DFT results

## cubic Si3N4
PBE results
average volume per atom: 8.4 A^3/atom
lab value: Si3N4 (P63/m): volume 10.39 Å³/atom (150 K, diffraction)

## VIrO4 (I41md)
PBE+U results
net magnetic moment μ: 0.29 μB per atom